Computed values

Within r2SCAN+rVV10, K3BiSe3 [#198] is found to have a cell volume per atom of 32 Å³ per atom. As measured, it has a volume of 32.79 Å³/atom (100 K, diffraction).
InAlS3 [#141] was studied in r²SCAN, where its cell volume per atom equals 21 Å³ per atom.
Within r2SCAN+rVV10, BaTlGeH [P3m1] is found to have a cell volume per atom of 24 Å³ per atom.
Within r²SCAN, SrRh [P63/mmc] is found to have a cell volume per atom of 27 Å³ per atom.
Within r²SCAN, BaNi2Si2 [#139] is found to have a cell volume per atom of 19 Å³ per atom. In the lab, BaNi2Si2 (Cmcm) shows a volume of 19.70 Å³/atom (diffraction).
Within r2SCAN+rVV10, Li2PtSb [#216] is found to have a cell volume per atom of 16 Å³ per atom.
Within r2SCAN+U, WMoO6 [R3] is found to have a cell volume per atom of 13 Å³ per atom.
Ir7Al [#65] was studied in r²SCAN, where its cell volume per atom equals 14 Å³ per atom.
Within r²SCAN, Hf2ZrBe4H [#44] is found to have a cell volume per atom of 13 Å³ per atom.
Chevrel-phase CuMo3S4 [#2] was studied in r²SCAN, where its cell volume per atom equals 17 Å³ per atom.
Within r²SCAN, Li3TaO4 [#13] is found to have a cell volume per atom of 9 Å³ per atom. Experiment gives Li3TaO4 (C2/c) a volume of 9.43 Å³/atom (293 K, diffraction).
Ca2HgBr6 [#12] was studied in rev-vdW-DF2, where its cell volume per atom equals 32 Å³ per atom.
Within r2SCAN+rVV10, TiSeBr [P21/m] is found to have a cell volume per atom of 24 Å³ per atom.
Within rev-vdW-DF2, Na2PbZn3Cl12 [#162] is found to have a cell volume per atom of 23 Å³ per atom.
Within PBE, RuB [#194] is found to have a cell volume per atom of 10 Å³ per atom.
NbRh [Pmma] was studied in PBE, where its cell volume per atom equals 16 Å³ per atom. Experimentally, NbRh (P4/mmm) has a volume of 15.38 Å³/atom (diffraction).
marcasite-type RuP2 [#58] was studied in r2SCAN+rVV10, where its cell volume per atom equals 14 Å³ per atom. Experimentally, it has a volume of 14.42 Å³/atom (diffraction).
Sr2InN [#63] was studied in r2SCAN+rVV10, where its cell volume per atom equals 26 Å³ per atom.
Within r2SCAN+rVV10, LiB2PS2 [I-4m2] is found to have a cell volume per atom of 14 Å³ per atom.
CaAlGeH [#166] was studied in r2SCAN+rVV10, where its cell volume per atom equals 18 Å³ per atom.
MgGa2Se4 [#111] was studied in HSE06+D3, where its cell volume per atom equals 24 Å³ per atom.
UMoO6 [#2] was studied in r2SCAN+rVV10, where its cell volume per atom equals 15 Å³ per atom. As measured, UMoO6 (P21/c) has a volume of 16.21 Å³/atom (diffraction).
Within r²SCAN, wurtzite AlN is found to have a cell volume per atom of 10 Å³ per atom. In the lab, it shows a volume of 10.43 Å³/atom (diffraction).
Within r2SCAN+rVV10, cubic antiperovskite K3OI is found to have a cell volume per atom of 29 Å³ per atom. When K3OI (Pm-3m) is measured, the volume is 29.49 Å³/atom (diffraction).
LiYPtSb [#216] was studied in r²SCAN, where its cell volume per atom equals 20 Å³ per atom.
Within r²SCAN, BaPt2Si2 [#139] is found to have a cell volume per atom of 22 Å³ per atom.
EuAgP [#194] was studied in r²SCAN, where its cell volume per atom equals 22 Å³ per atom. When it is measured, the volume is 22.46 Å³/atom (diffraction).
Within r²SCAN, Mg(BF4)2 [#148] is found to have a cell volume per atom of 12 Å³ per atom.
Within r²SCAN, Ca5Pd2Ge [#63] is found to have a cell volume per atom of 27 Å³ per atom.
SrCaHg2O4 [#166] was studied in r²SCAN, where its cell volume per atom equals 19 Å³ per atom.
SrCu [R-3m] was studied in r2SCAN+rVV10, where its cell volume per atom equals 31 Å³ per atom.
Ba2NiO3 [#71] was studied in r2SCAN+U, where its cell volume per atom equals 17 Å³ per atom.